Lattice constant c: theory against experiment

### DyCuSi (P63/mmc)
| source | value | notes |
|---|---|---|
| expt. | 7.416 Å | diffraction |
| PBEsol | 7.52 Å | calculated |

### Rb2PdC2 (P-3m1)
| source | value | notes |
|---|---|---|
| expt. | 5.289 Å | diffraction |
| HSE06 | 5.282 Å | calculated |
| r2SCAN | 5.264 Å | calculated |
| LDA | 5.193 Å | calculated |
| PBE | 5.291 Å | calculated |
| PBEsol | 5.234 Å | calculated |

### GdCd2 (P6/mmm)
| source | value | notes |
|---|---|---|
| expt. | 3.466 Å | powder X-ray diffraction |
| PBEsol | 3.373 Å | calculated |

### LuRu3B2 (P6/mmm)
| source | value | notes |
|---|---|---|
| expt. | 3.004 Å | hexagonal CeCo3B2 type |
| expt. | 3.016 Å | diffraction |
| expt. | 3.014 Å | powder X-ray diffraction |
| PBEsol | 2.993 Å | calculated |
| r2SCAN | 3.007 Å | calculated |

### TlNO2 (P3121)
| source | value | notes |
|---|---|---|
| expt. | 7.323 Å | neutron powder diffraction |
| HSE06 | 7.499 Å | calculated |
| r2SCAN | 7.327 Å | calculated |

### hexagonal LuH3
| source | value | notes |
|---|---|---|
| expt. | 6.443 Å | hexagonal, H/M 2.9-3.0, X-ray diffraction |
| expt. | 6.441 Å | hexagonal (hcp-LuH3), powder, X-ray diffraction refinement |
| PBEsol | 6.301 Å | calculated |
| r2SCAN | 6.385 Å | calculated |

### UNiC2 (P4/nmm)
| source | value | notes |
|---|---|---|
| expt. | 7.339 Å | polycrystal, powder X-ray diffraction |
| PBEsol | 7.253 Å | calculated |

### Cs3PdF5 (P4/mbm)
| source | value | notes |
|---|---|---|
| expt. | 6.688 Å | tetragonal, single crystal |
| r2SCAN | 6.657 Å | calculated |

### C6H12N3OP (R3m)
| source | value | notes |
|---|---|---|
| expt. | 7.301 Å | diffraction |
| HSE06+D3 | 7.293 Å | calculated |

### LaAgSb2 (P4/nmm)
| source | value | notes |
|---|---|---|
| expt. | 10.848 Å | tetragonal ZrCuSi2-type, powder XRD |
| expt. | 10.868 Å | tetragonal layered, single crystal, 240 K, single-crystal X-ray diffraction |
| expt. | 10.84 Å | tetragonal high-temperature phase |
| PBE | 10.95 Å | calculated |
| PBEsol | 10.65 Å | calculated |
| HSE06 | 11.04 Å | calculated |
| BLYP | 11.4 Å | calculated |
| LDA | 10.55 Å | calculated |

### LiNbF6 (R-3)
| source | value | notes |
|---|---|---|
| expt. | 13.586 Å | 299 K, synchrotron powder XRD |
| PBEsol | 13.57 Å | calculated |
| PBE | 13.74 Å | calculated |

### scheelite-type RbReO4
| source | value | notes |
|---|---|---|
| expt. | 13.254 Å | 295 K, neutron powder diffraction |
| expt. | 13.167 Å | scheelite |
| expt. | 13.193 Å | H0_4 |
| expt. | 13.258 Å | powder XRD |
| HSE06 | 13.29 Å | calculated |
| r2SCAN | 12.99 Å | calculated |
| PBE | 13.49 Å | calculated |